[MACE-MPA-0 (machine-learned potential)] cubic MoRh3 (Pm-3m): ΔEf = -0.19 eV atom⁻¹
[GW (G₀W₀@PBE)] rutile GeO2: computed electronic band gap = 3.33 eV; vs experiment: band gap = 4.68 eV (rutile, 10 K, optical absorption)
[DFT (PBEsol)] orthorhombic Co2Fe3Ni (Cmmm), +3% strain along the [100] axis, no transverse cell relaxation: total magnetic moment per atom = 2.04 μB per atom
[DFT (PBEsol)] orthorhombic Ag3In5SbSn3 (Amm2): crystal density = 7.423 g/cm3, average distance from each atom to its closest neighbor = 2.858 Å, lattice constant a = 4.545 Å, b-axis lattice constant = 9.886 Å, cell parameter along the c axis = 13.70 Å, average distance from the Ag site to its 8 nearest neighbors = 2.875 Å
[PET-OMAD-S (machine-learned potential)] Sr2Zn3O5 (Immm), at 4 GPa: cell volume per atom = 12.3 Å³/atom
[DFT (PBE)] trigonal ordered Hg0.5Zn0.5S (P3m1): cell volume per atom = 23.5 Å³/atom
[DFT (PBE)] orthorhombic ordered Ta0.5Nb0.5ZrSi2 (Pmmm): cell volume per atom = 16.9 Å³/atom
[DFT (PBEsol)] monoclinic Mo7Ti (C2/m), under uniaxial strain of -2% in the [001] direction: mean density of states in a window of roughly ±0.2 eV centred on EF = 0.511 states/eV per atom